When BaFeCoAs2 in I-4m2 (+2.4% biaxial strain in the (100) plane) is calculated with DFT (PBE), the lattice constant c is 13.22 Å, the mass density is 6.506 g/cm^3, the ⟨d$_{NN}$⟩ is 2.547 Å, the distance from arsenic to the closest atom in its first coordination shell is 2.319 Å, the longest As–X distance (X = first-shell neighbor) is 2.354 Å and the relative change in the (100) interplanar spacing is -1.406 %. When C in R$\bar{3}$m (+0.5% uniaxial strain along [11-20]) is calculated with rVV10, the lattice constant c is 20.64 Å, the mass density is 2.185 g/cm^3, the ⟨d$_{NN}$⟩ is 1.426 Å, the distance from carbon to the closest atom in its first coordination shell is 1.426 Å, the longest C–X distance (X = first-shell neighbor) is 1.431 Å and the average Poisson strain is 0.015 %. In experiments on unstrained C (phase not stated), the density is 2.25 g/cm³ (black form). We ran rev-vdW-DF2 on AlAuS$_2$ in P4/mmm (-1% biaxial strain in the (010) plane) and found that its lattice constant c is 5.065 Å, its mass density is 6.903 g/cm^3, its ⟨d$_{NN}$⟩ is 2.532 Å, its distance from gold to the closest atom in its first coordination shell is 2.532 Å, its longest Au–X distance (X = first-shell neighbor) is 2.616 Å and its relative change in the (010) interplanar spacing is 1.043 %. When Ag$_2$O$_4$PbPd in I$\bar{4}$m2 is calculated with DFT (PBEsol) (remark: doubtful), the lattice constant c is 10.56 Å. We ran DFT-LDA on As$_2$Ga$_2$InSb in P3m1 (+1% biaxial strain in the (10-10) plane) and found that its lattice constant c is 10.35 Å, its mass density is 5.563 g/cm^3, its ⟨d$_{NN}$⟩ is 2.515 Å, its distance from arsenic to the closest atom in its first coordination shell is 2.436 Å, its longest As–X distance (X = first-shell neighbor) is 2.635 Å and its relative change in the (10$\bar{1}$0) interplanar spacing is -0.709 %. We ran DFT (PBE) on Ga$_2$Pd$_2$Sm in I4/mmm (-2.4% uniaxial strain along [100]) and found that its lattice constant c is 10.98 Å, its mass density is 8.571 g/cm^3, its ⟨d$_{NN}$⟩ is 2.679 Å, its distance from palladium to the closest atom in its first coordination shell is 2.534 Å, its longest Pd–X distance (X = first-shell neighbor) is 2.549 Å and its average Poisson strain is 0.914 %. Experiment gives unstrained Ga2Pd2Sm (I4/mmm) a = 4.217, c = 10.414 Å (298 K, diffraction). When LiNaNbO$_6$Ta in R3 (+1.5% biaxial strain in the (11-20) plane) is calculated with DFT (PBE), the lattice constant c is 14.16 Å, the mass density is 5.526 g/cm^3, the ⟨d$_{NN}$⟩ is 1.970 Å, the distance from lithium to the closest atom in its first coordination shell is 2.131 Å, the longest Li–X distance (X = first-shell neighbor) is 2.467 Å and the relative change in the (11$\bar{2}$0) interplanar spacing is -0.736 %. We ran r2SCAN+rVV10 on BN$_2$Sc in P$\bar{6}$m2 (remark: doubtful: two programs disagree under rev-vdW-DF2) and found that its lattice constant c is 6.704 Å.